Calculated properties

## tetragonal Cu2NiZnTe4 (I-42m)
r2SCAN meta-GGA results
cell parameter a: 5.870 angstrom
lattice parameter c: 11.73 angstrom

## LaIr2B2N (I4/mmm), S substituting for N, 1 in 5
r2SCAN meta-GGA results
cell parameter a: 3.916 angstrom
lattice parameter c: 10.38 angstrom
average nearest-neighbor distance at the 2-coordinate dopant site: 2.108 angstrom
relative change in volume per atom: 3.660 %

## trigonal ScGaAl2O6 (P-3m1), Cl replacing O (ClO) (next to 1 Al and 3 Ga), 16.7% Cl
r2SCAN meta-GGA results
cell parameter a: 3.232 angstrom
lattice parameter c: 13.00 angstrom
average nearest-neighbor distance at the 4-coordinate dopant site: 2.704 angstrom
relative change in volume per atom: 18.15 %

## cubic Cs2MoBr6 (Fm-3m), Al replacing Mo (AlMo), 1 in 4
r2SCAN meta-GGA results
cell parameter a: 10.81 angstrom
average nearest-neighbor distance at the 6-coordinate dopant site: 2.535 angstrom
relative change in volume per atom: -0.025 %

## InSb-IV (Cmcm), S substituting for Sb (6-fold site), 1 in 12
DFT (PBEsol) results
cell parameter a: 6.003 angstrom
unit cell dimension b: 6.139 angstrom
lattice parameter c: 17.58 angstrom
relative change in volume per atom: -0.887 %

## orthorhombic Sr2Au4AgGa3 (C222), Zn replacing Ga (ZnGa) (4-fold site), 1 in 9
r2SCAN meta-GGA results
cell parameter a: 6.343 angstrom
unit cell dimension b: 6.382 angstrom
lattice parameter c: 10.80 angstrom
average nearest-neighbor distance at the 4-coordinate dopant site: 2.778 angstrom
relative change in volume per atom: -0.170 %

## monoclinic Cu3Zn (C2/m)
r2SCAN meta-GGA results
cell parameter a: 5.117 angstrom
unit cell dimension b: 5.117 angstrom
lattice parameter c: 7.716 angstrom

## monoclinic LaCu3P2 (C2/m)
DFT (PBEsol) results
cell parameter a: 14.64 angstrom
unit cell dimension b: 3.888 angstrom
lattice parameter c: 7.353 angstrom
ρ: 6.902 g/cm^3
average nearest-neighbor distance ⟨dNN⟩: 2.410 angstrom
conventional-cell β: 115.8 degrees

## hexagonal V4InC2As (P-6m2)
r2SCAN meta-GGA results
cell parameter a: 3.055 angstrom
lattice parameter c: 12.39 angstrom

## Mg2CrMn3S8 (R-3m)
r2SCAN meta-GGA results
cell parameter a: 7.254 angstrom
lattice parameter c: 17.81 angstrom

## Cd2Zn2S3Se (Amm2), I substituting for S (site 2 of 2), 1 in 12
r2SCAN meta-GGA results
cell parameter a: 4.033 angstrom
unit cell dimension b: 8.156 angstrom
lattice parameter c: 11.69 angstrom
average nearest-neighbor distance at the 4-coordinate dopant site: 2.900 angstrom
relative change in volume per atom: 4.000 %

## monoclinic SnGe5SeTe5 (Pm)
r2SCAN meta-GGA results
cell parameter a: 7.842 angstrom
unit cell dimension b: 4.198 angstrom
lattice parameter c: 10.35 angstrom

## Cs2PdCuCl6 (I4/mmm), I substituting for Cl (next to 1 Cu), 1 in 24
r2SCAN meta-GGA results
cell parameter a: 7.155 angstrom
lattice parameter c: 10.25 angstrom
mean distance between the dopant and the closest atom: 2.589 angstrom
relative change in volume per atom: 2.321 %

## monoclinic CdZn7S8 (Pm), As replacing S (AsS) (site 6 of 8), 1 in 16
r2SCAN meta-GGA results
cell parameter a: 6.634 angstrom
unit cell dimension b: 3.856 angstrom
lattice parameter c: 12.77 angstrom
average nearest-neighbor distance at the 4-coordinate dopant site: 2.434 angstrom
relative change in volume per atom: 0.718 %

## GaAlSe3 (Cmc21)
HSE06+D3 results
cell parameter a: 3.776 angstrom
unit cell dimension b: 19.78 angstrom
lattice parameter c: 6.175 angstrom
ρ: 4.805 g/cm^3
average nearest-neighbor distance ⟨dNN⟩: 2.410 angstrom
mean interlayer distance: 9.890 angstrom

## ThRhSb (F-43m), Te substituting for Sb, 1 in 8
r2SCAN meta-GGA results
cell parameter a: 6.704 angstrom
average nearest-neighbor distance at the 4-coordinate dopant site: 2.949 angstrom
relative change in volume per atom: 0.012 %

## orthorhombic CsUCuS3 (Cmcm), N replacing S (NS) (6-fold site), 1 in 18
DFT (PBEsol) results
cell parameter a: 3.878 angstrom
unit cell dimension b: 15.19 angstrom
lattice parameter c: 10.11 angstrom
mean distance between the dopant and the closest atom: 1.990 angstrom
relative change in volume per atom: -0.814 %

## monoclinic CdZnSiO4 (Cm), Sb replacing Zn (SbZn) (3-fold site), 1 in 4
r2SCAN meta-GGA results
cell parameter a: 10.43 angstrom
unit cell dimension b: 5.590 angstrom
lattice parameter c: 6.564 angstrom
average nearest-neighbor distance at the 3-coordinate dopant site: 2.074 angstrom
relative change in volume per atom: 1.920 %

## orthorhombic Pd2Al (Pnma)
r2SCAN meta-GGA results
cell parameter a: 5.412 angstrom
unit cell dimension b: 4.087 angstrom
lattice parameter c: 7.776 angstrom

## ScAl5N6 (P-4m2)
r2SCAN meta-GGA results
cell parameter a: 3.143 angstrom
lattice parameter c: 13.41 angstrom

## cubic Li2CdTl (F-43m)
DFT (PBEsol) results
cell parameter a: 6.726 angstrom
ρ: 7.219 g/cm^3
average nearest-neighbor distance ⟨dNN⟩: 2.912 angstrom
smallest interatomic separation: 2.912 angstrom

## trigonal RbScHgF6 (P312), O replacing F (OF), 5.56% O
HSE06 hybrid DFT results
cell parameter a: 5.920 angstrom
lattice parameter c: 5.854 angstrom
relative change in volume per atom: 0.795 %

## V4Co5Sb5 (I-4), Hf substituting for V, 1 in 8
r2SCAN meta-GGA results
cell parameter a: 9.089 angstrom
lattice parameter c: 5.783 angstrom
average nearest-neighbor distance at the 4-coordinate dopant site: 2.552 angstrom
relative change in volume per atom: 2.035 %

## trigonal HgAsP (P3m1), Sb replacing P (SbP), 1 in 9
r2SCAN+D3(BJ) results
cell parameter a: 3.454 angstrom
lattice parameter c: 7.357 angstrom
average nearest-neighbor distance at the 3-coordinate dopant site: 2.672 angstrom
relative change in volume per atom: 1.389 %

## hexagonal BaSr2Ga2Al3 (P63/mmc), Tl replacing Ga (TlGa), 1 in 8
r2SCAN meta-GGA results
cell parameter a: 5.814 angstrom
lattice parameter c: 14.48 angstrom
average nearest-neighbor distance at the 3-coordinate dopant site: 2.885 angstrom
relative change in volume per atom: 1.189 %

## Ti2Fe3Sb2 (R3m), Bi substituting for Sb (13-fold site), 1 in 8
r2SCAN meta-GGA results
cell parameter a: 4.206 angstrom
lattice parameter c: 20.38 angstrom
average nearest-neighbor distance at the 13-coordinate dopant site: 2.802 angstrom
relative change in volume per atom: 0.865 %

## orthorhombic RbNa2SbO4 (I222)
r2SCAN meta-GGA results
cell parameter a: 5.952 angstrom
unit cell dimension b: 5.952 angstrom
lattice parameter c: 7.644 angstrom
ρ: 3.890 g/cm^3
average nearest-neighbor distance ⟨dNN⟩: 2.123 angstrom
average distance between Sb and its 4 nearest neighbours: 1.893 angstrom

## tetragonal Hg3STe2 (I-4m2)
DFT (PBEsol) results
cell parameter a: 4.462 angstrom
lattice parameter c: 18.96 angstrom

## tetragonal dicobalt boride (I4/mcm), N replacing B (NB), 1 in 8
r2SCAN meta-GGA results
cell parameter a: 4.902 angstrom
lattice parameter c: 4.309 angstrom
average nearest-neighbor distance at the 10-coordinate dopant site: 2.149 angstrom
relative change in volume per atom: 0.348 %

## tetragonal ZrIn2 (I41/amd)
r2SCAN meta-GGA results
cell parameter a: 4.408 angstrom
lattice parameter c: 27.36 angstrom
ρ: 8.020 g/cm^3
average nearest-neighbor distance ⟨dNN⟩: 3.024 angstrom
smallest interatomic separation: 2.992 angstrom
measured: a = 4.385, c = 27.23 Å (cell quoted from ICSD 640720)

## orthorhombic W3MoO12 (Pmm2), vanadium replacing W (site 2 of 2), 1 in 6
r2SCAN meta-GGA results
cell parameter a: 5.289 angstrom
unit cell dimension b: 10.56 angstrom
lattice parameter c: 3.992 angstrom
average nearest-neighbor distance at the 5-coordinate dopant site: 1.822 angstrom
relative change in volume per atom: -0.665 %

## orthorhombic SrCaMnSe3 (Cmcm)
r2SCAN meta-GGA results
remark: not the ground state
cell parameter a: 4.200 angstrom
unit cell dimension b: 13.78 angstrom
lattice parameter c: 11.13 angstrom